r²SCAN gives BeOsV2 in #40 a magnetic moment per atom of 0.0 μB/atom.

r²SCAN gives KAu2F7 in C2/c a calculated E_g^dir of 2.37 eV.

PBE predicts that AuNSr2 in #63 has a calculated bandgap of 0.0 eV.

r²SCAN predicts that As3CsMg2Mn2 in #99 has a theoretical density of 4.20 g/cm³, a decomposition energy ΔE_d (compound minus competing phases) of 14 meV atom⁻¹ and a cohesive energy per atom of 3.09 eV atom⁻¹.

PBE predicts that EuRhSi in #129 has a site magnetic moment (max.) of 6.75 μ_B, a magnetisation μ_0M of 0.00 T, an unsigned degree of spin polarisation at E_F of 0.0 % and a magnetic energy difference ΔE = E_other − E_FM (lowest-energy other order) of -3 meV per magnetic atom.

r²SCAN gives CaCrP in Pnma a site magnetic moment (max.) of 3.49 μ_B, a magnetisation μ_0M of 0.00 T and a magnetic energy difference ΔE = E_other − E_FM (lowest-energy other order) of -331 meV per magnetic atom.

r²SCAN gives zabuyelite (CLi2O3) a clamped-ion permittivity ε_∞ computed with the r2SCAN functional of 2.29.

HSE06 predicts that gamma-N5P3 has a calculated E_g^dir of 4.03 eV.

r2SCAN+rVV10 predicts that LaTe2Tl in #225 has a calculated bandgap of 1.0 eV.

r2SCAN+U gives FeO6RuZn2 in #146 a site magnetic moment (max.) of 3.89 μ_B, a magnetisation μ_0M of 0.23 T and a magnetic energy difference ΔE = E_other − E_FM (lowest-energy other order) of -146 meV per magnetic atom.

r²SCAN gives Fe2IrNiPt in #8 a magnetic moment per atom of 1.6 μB/atom.

r2SCAN+rVV10 gives Al2Rb2SSe3 in #2 a mean atomic volume of 30 Å^3/atom.

r²SCAN predicts that MoO6Ra2Sr in #148 has a mean atomic volume of 16 Å^3/atom.

PBE predicts that AlNi2Si in #4 has a modulus of rigidity (G) of 67.8 GPa and an E of 180 GPa.

r²SCAN predicts that LaPtGa in P213 has a mean atomic volume of 24 Å^3/atom.

PBE predicts that H4MgV in #166 has a site magnetic moment (max.) of 0.68 μ_B, a magnetisation μ_0M of 0.26 T, an unsigned degree of spin polarisation at E_F of 22 % and a magnetic energy difference ΔE = E_other − E_FM (lowest-energy other order) of 1 meV per magnetic atom.

r2SCAN+rVV10 predicts that half-Heusler MnPtSn in #216 has a mean atomic volume of 20 Å^3/atom. Experiment gives it a volume of 20.47 Å³/atom (diffraction).

r2SCAN+U predicts that NiO8Sr4Ta in #74 has a calculated bandgap of 0.7 eV.

r²SCAN predicts that BH4LiS4 in #7 has a theoretical density of 1.61 g/cm³, a decomposition energy ΔE_d (compound minus competing phases) of -6 meV atom⁻¹ and a cohesive energy per atom of 3.38 eV atom⁻¹.

r2SCAN+rVV10 gives ClILi2 in #115 a theoretical density of 2.87 g/cm³, a decomposition energy ΔE_d (compound minus competing phases) of 39 meV atom⁻¹ and a cohesive energy per atom of 3.21 eV atom⁻¹.

DD-r2SCANH with spin-orbit coupling gives F4IKO in #1 an energy by which the lowest direct gap exceeds the band gap with the DD-r2SCANH functional of 0.21 eV.

r2SCAN+U predicts that gillespite II (BaFeO10Si4) (remark: the magnetic order is undecided) has a magnetic moment per atom of 0.2 μB/atom.

PBE gives Cu5LuS4 in #13 a mean atomic volume of 17 Å^3/atom.

r²SCAN predicts that BaLaCu2O6 in P4/mmm has an E_form of -1.9 eV atom⁻¹.